Calculated properties

compound; space group; case; functional; remark; calculated band gap Eg in the photovoltaic cell [eV]; lab value
Pb₅SnO₈; P2₁2₁2, #18; -; HSE06, with r²SCAN's spin-orbit correction; -; 2.37; -
Ba₄As₂Te; I-42d, #122; light: 638, lifetime: 1, gap: HSE06, bands: semilocal; HSE06, with r²SCAN's spin-orbit correction; -; 1.66; -
SiTeS; Cc, #9; light: 450, lifetime: 1, gap: HSE06, bands: semilocal; HSE06, with r²SCAN's spin-orbit correction; -; 2.40; -
TeS₇; P2₁, #4; light: 450, lifetime: 1, gap: HSE06, bands: semilocal; HSE06, with r²SCAN's spin-orbit correction; -; 2.52; -
ordered Cd₀.₂Zn₀.₈Te; P2₁, #4; -; HSE06, with r²SCAN's spin-orbit correction; -; 1.82; -
CdAlSbSe; Pca21; -; HSE06, with r²SCAN's spin-orbit correction; -; 1.55; -
SnO; Pmn21; -; HSE06, with r²SCAN's spin-orbit correction; -; 2.00; SnO (P4/nmm): band gap = 0.7 eV (indirect, optical absorption)
crocoite (lead chromate); -; light: 405, lifetime: 1, gap: HSE06, bands: semilocal; HSE06, with r²SCAN's spin-orbit correction; -; 2.90; band gap = 2.3 eV (monazite, monoclinic P21/n, optical absorption)
ordered In₀.₂₅Al₀.₇₅As; P-43m, #215; -; HSE06, with r²SCAN's spin-orbit correction; -; 2.07; -
K₂CuP; Cmcm, #63; light: 638, lifetime: 1, gap: HSE06, bands: semilocal, shift: -0.2; HSE06, with a shift set by hand; with an input set by hand; 1.71; -
ordered In₀.₂₅Ga₀.₇₅N; Pmc2₁, #26; light: 520, lifetime: 1, gap: HSE06, bands: semilocal; HSE06, with r²SCAN's spin-orbit correction; -; 2.25; In0.25Ga0.75N (alloy, P63mc): band gap = 2.55 eV (film, 105 nm, 295 K, optical transmission)
beta-lead(II) oxide; Pbcm, #57; light: 450, lifetime: 1, gap: G0W0, bands: semilocal; G0W0@r²SCAN, with r²SCAN's spin-orbit correction; -; 3.08; band gap = 2.8 eV (massicot (β), approximate value)
Ga4AlAs5; I-4m2; light: sun, lifetime: 1, gap: HSE06, bands: semilocal; HSE06, with r²SCAN's spin-orbit correction; -; 1.49; Al0.2Ga0.8As (alloy, F-43m): band gap = 1.76 eV (film, low temperature, -400 mV bias, photocurrent onset)
LiBa3Sc2GaAs2O5; I-4m2; light: sun, lifetime: 1, gap: HSE06, bands: semilocal; HSE06, with r²SCAN's spin-orbit correction; -; 1.40; -
AgZn₂InSe₄; Pmn2₁, #31; light: sun, lifetime: 1, gap: HSE06, bands: semilocal; HSE06, with r²SCAN's spin-orbit correction; -; 1.53; -
Bi2Mg10Te7; P21; light: 520, lifetime: 1, gap: HSE06, bands: semilocal; HSE06, with r²SCAN's spin-orbit correction; -; 1.69; -
BaHfN₂; P4/nmm, #129; light: 520, lifetime: 1, gap: HSE06, bands: semilocal; HSE06, with r²SCAN's spin-orbit correction; -; 2.21; band gap = 2.17 eV (polycrystal, optical absorption edge)
CdZnSe2; I-42d; light: lamp, lifetime: 1, gap: HSE06, bands: semilocal; HSE06, with r²SCAN's spin-orbit correction; -; 1.75; CdZnSe2 (alloy, F-43m): band gap = 2.1 eV (experimental value quoted from Adachi's 2009 compilation)
ordered GaAs₀.₆P₀.₄; Cmc2₁, #36; -; HSE06, with r²SCAN's spin-orbit correction; -; 1.59; GaAs0.6P0.4 (alloy, F-43m): band gap = 1.91 eV (300 K)
BaCu₂S₂; P2₁/c, #14; -; HSE06, with r²SCAN's spin-orbit correction; -; 2.19; BaCu2S2 (α, Pnma): band gap = 2.3 eV
MgGaAlSnAs4; I-4; light: sun, lifetime: 1, gap: G0W0, bands: semilocal; G0W0@r²SCAN, with r²SCAN's spin-orbit correction; -; 1.67; -
LiZn₂AlTe₄; I-42m, #121; light: 450, lifetime: 1, gap: HSE06, bands: semilocal; HSE06, with r²SCAN's spin-orbit correction; -; 2.38; -
Al4SbAs3; P-43m; light: 638, lifetime: 1, gap: HSE06, bands: semilocal; HSE06, with r²SCAN's spin-orbit correction; -; 1.22; -
ordered Mg₀.₅Zn₀.₅Te; P-4m2, #115; light: 520, lifetime: 1, gap: G0W0, bands: semilocal; G0W0@r²SCAN, with r²SCAN's spin-orbit correction; -; 2.76; -